{"compound": "Ca₆CuPd₂Au₃", "space_group": "Cmmm", "method": "SCAN", "remark": "doubtful: it includes the strain energy of another functional's geometry", "formation energy from the elements [eV/atom]": -0.72}
{"compound": "ZrAu₃Al₂", "space_group": "P6₃/mmc", "method": "DFT-LDA", "electronic DOS in a window of about ±0.4 eV centered on the Fermi energy [states/eV per atom]": 0.426}
{"compound": "1T-niobium diselenide", "system": "Sc dopant on a Nb site (Sc_Nb), 25% Sc doping", "method": "r²SCAN+D3(BJ)", "a [Å]": 3.575, "cell length c [Å]": 6.139, "doped-site bond distance d_avg, averaged over the 6 nearest neighbours [Å]": 2.643, "relative change in volume per atom [%]": 3.506}
{"compound": "K2NiF4-type K2CoF4", "space_group": "I4/mmm", "system": "(001) surface, 13.0 Å film", "method": "DFT-LDA", "calculated band gap Eg [eV]": 0.00}
{"compound": "Pb₅SSe₃Te", "space_group": "I4mm", "method": "hybrid DFT (HSE06)", "a [Å]": 4.389, "cell length c [Å]": 31.44, "crystal density [g/cm³]": 7.856, "mean NN distance [Å]": 2.944, "separation of the closest pair of atoms [Å]": 2.821}
{"compound": "YAgS₂ (112̄0)", "space_group": "P3m1", "system": "film thickness 6.0 Å", "method": "DFT (r2SCAN)", "calculated minimum direct band gap [eV]": 2.396}
{"compound": "Ga₂AlB₂As₅ (010)", "space_group": "Cm", "system": "film thickness 7.4 Å", "method": "r²SCAN+SOC", "remark": "doubtful: it includes the strain energy of another functional's geometry", "surface formation energy [J m-2]": 0.75}
{"compound": "La₄BiAsSe₂", "space_group": "P2/m", "system": "neutral La vacancy defect (v_La) (next to 1 As, 2 Bi and 3 Se), 32-atom supercell, referenced to the pure elements", "method": "DFT (r2SCAN)", "remark": "doubtful", "E_f [eV]": 2.86}
{"compound": "Hf₂Zn₃ (001)", "space_group": "Cmcm", "system": "film thickness 8.4 Å", "method": "hybrid DFT (HSE06)", "remark": "doubtful: it includes the strain energy of another functional's geometry", "surface formation energy [J m-2]": 1.74}
{"compound": "InGa₆P₃As₄", "space_group": "P1", "system": "neutral As vacancy defect (v_As) (site 1 of 4), 28-atom supercell, referenced to the pure elements", "method": "DFT (r2SCAN)", "E_f [eV]": 3.73}
{"compound": "Sc₅SiSe₄", "space_group": "I4/m", "method": "DFT (r2SCAN)", "formation energy from the elements [eV/atom]": -1.69}
{"compound": "cobalt pyrovanadate (010)", "space_group": "C2/m", "system": "film thickness 8.5 Å", "method": "hybrid DFT (HSE06)", "ionization potential (IP) [eV]": 7.22}
{"compound": "ordered K₀.₂Na₀.₈I (100)", "space_group": "Immm", "system": "film thickness 4.6 Å", "method": "DFT (r2SCAN)", "calculated minimum direct band gap [eV]": 4.210}
{"compound": "Rb₃Ag₃As₂", "space_group": "R3̄m", "method": "hybrid DFT (HSE06)", "bulk elastic modulus [GPa]": 21}
{"compound": "Y5ZrN6", "space_group": "C2/m", "system": "(010) surface, 5.1 Å film", "method": "hybrid DFT (HSE06)", "electronic DOS in a window of about ±0.2 eV centered on the Fermi energy [states/eV per atom]": 0.188}
{"compound": "YBiC₃N₆", "space_group": "R3c", "method": "DFT-LDA", "remark": "doubtful: it includes the strain energy of another functional's geometry", "mixing energy relative to Y₂C₃N₆ and Bi₂C₃N₆ in the R3̄c structure [meV per atom]": -1.753}
{"compound": "SrMgPtGa₂ (100)", "space_group": "Imm2", "system": "film thickness 8.7 Å", "method": "HSE03", "electronic DOS in a window of about ±0.2 eV centered on the Fermi energy [states/eV per atom]": 0.570}
{"compound": "lithium platinate", "space_group": "C2/m", "system": "Pb dopant on a Li site (Pb_Li) (site 1 of 3), 1/12 substitution", "method": "TASK", "calculated maximum gap around the Fermi energy [eV]": 1.781, "calculated electronic gap between occupied and empty levels [eV]": 0.000, "observed": "undoped Li2PtO3 (C2/m): band gap 2.3 eV (UV-visible reflectance)"}
{"compound": "Bi2Ge3O9", "space_group": "P63/m", "system": "Ga substituting for Ge, 1 in 6", "method": "hybrid DFT (HSE06)", "calculated maximum gap around the Fermi energy [eV]": 4.259, "calculated electronic gap between occupied and empty levels [eV]": 0.000}
{"compound": "Mg₃In₂SnO₈", "space_group": "Cm", "method": "DFT (r2SCAN)", "calculated maximum gap around the Fermi energy [eV]": 2.033, "calculated electronic gap between occupied and empty levels [eV]": 2.033}
{"compound": "Zr₂N₂BrI", "space_group": "Pmm2", "method": "HSE06+D3", "mean atomic volume [Å^3/atom]": 23.3}
{"compound": "Ca3Mg2Al", "space_group": "P4/mmm", "system": "(110) surface, 10.8 Å film", "method": "hybrid DFT (HSE06)", "remark": "doubtful: it includes the strain energy of another functional's geometry", "surface formation energy [J m-2]": 0.66}
{"compound": "MgLaIrGe₂", "system": "thin film exposing the (100) face, approx. thickness 12 Å, Y instead of the outermost La", "method": "hybrid DFT (HSE06)", "electronic DOS in a window of about ±0.2 eV centered on the Fermi energy [states/eV per atom]": 0.371}
{"compound": "ScRhGaAl₄", "space_group": "P4/mmm", "system": "neutral Ga interstitial (Gaᵢ), 28-atom host supercell", "method": "hybrid DFT (HSE06)", "remark": "doubtful: a label or description may not fit the structure that was computed", "electronic DOS in a window of about ±0.4 eV centered on the Fermi energy [states/eV per atom]": 0.294}
{"compound": "PdAgSn₄", "space_group": "P4/mmm", "system": "Pb dopant on a Sn site (Pb_Sn), 1/16 substitution", "method": "DFT (r2SCAN)", "substitutional energy [eV]": 0.07}
{"compound": "Hf₃Ir₂CuAl₃", "space_group": "P6̄2m", "method": "DFT-LDA", "remark": "doubtful: it includes the strain energy of another functional's geometry", "formation energy from the elements [eV/atom]": -0.75}
{"compound": "CaAu₁₀Cu₂", "space_group": "P1̄", "system": "neutral Cu vacancy defect (v_Cu), 26-atom host supercell", "method": "r²SCAN+D4", "electronic DOS in a window of about ±0.4 eV centered on the Fermi energy [states/eV per atom]": 0.271}
{"compound": "Hf2NbIr9", "space_group": "P-3m1", "method": "revTPSS", "remark": "doubtful: it includes the strain energy of another functional's geometry", "mixing energy relative to NbIr₃ and HfIr₃ in the Pm3̄m structure [meV per atom]": -13.31}
{"compound": "IrRh2", "space_group": "I41/amd", "system": "(001) surface, 5.7 Å film", "method": "DFT (r2SCAN)", "electronic DOS in a window of about ±0.2 eV centered on the Fermi energy [states/eV per atom]": 1.412}
{"compound": "In₅AlAs₄Sb₂", "space_group": "P3m1", "system": "neutral In vacancy defect (v_In) (site 2 of 5), 36-atom host supercell", "method": "DFT (PBEsol)", "remark": "doubtful", "total spin moment per cell [μ_B]": 0.330, "maximum local spin moment [μ_B]": 0.053}
{"compound": "neptunium dodecaboride (001)", "space_group": "Fm3̄m", "system": "film thickness 11.1 Å", "method": "v2-sregTM", "WF [eV]": 5.12}
{"compound": "KCuCl₂ (101̄0)", "space_group": "R3̄m", "system": "film thickness 9.8 Å", "method": "HISS", "electron affinity χ [eV]": 2.77}